DFT results

compound, space group, system, theory, remark, result, experiment
NbTi2SiGe5, C2, under an applied pressure of 2 GPa, HSE03, -, mean atomic volume 15.3 Å^3/atom, -
Rh3CaGe2, P6/mmm, -3% uniaxial deformation along [0001], r²SCAN, -, mean atomic volume 16.9 Å^3/atom, -
Sr3PbO4, Pm-3m, on the lattice of Sr3CaO4, LDA (VWN), -, calculated lowest direct bandgap 1.412 eV, -
Mn4MgSe2Te3, I-4m2, FM, HSE, -, max. atomic spin moment ms 4.550 μB, -
CsSnF3, R3c, -, r²SCAN, -, effective mass of electrons 0.73 m_0, -
AcFeO6Br, P312, -, rSCAN, doubtful: it includes the strain energy of another functional's geometry, formation energy from the elements -1.36 eV per atom, -
orthorhombic tridymite (SiO2), C222_1, +1.6% (010) biaxial strain, HSE, -, a-axis length 5.124 angstrom; b lattice parameter 8.850 angstrom; lattice parameter c 8.490 angstrom; calculated density 2.073 g/cc; average nearest-neighbour interatomic distance 1.606 angstrom; smallest first-neighbour distance of silicon 1.604 angstrom, "SiO2 (C2221): a = 5.034, b = 8.755, c = 8.212 Å (diffraction, on the paper's own axes); unstrained SiO2 (α-tridymite, C2221): density = 2.26 g/cm³"
Zr2Sn2S7Se, P3m1, -, GGA-PBEsol, -, hole effective mass (harmonic mean over directions) 0.294 m_0, -
ordered Cs0.5Na0.5Br, P4/nmm, -1.5% (001) biaxial strain, N12-SX, -, calculated band-gap energy 4.98 eV, -
SbAuF6, Fm-3m, -, mTASK, -, effective mass of electrons 0.51 m_0, -
Sc6BC, P2/m, -, r²SCAN, -, calculated band-gap energy 0.00 eV, -
C18H10S4, P-1, -, B3PW91, -, calculated lowest direct bandgap 2.096 eV, -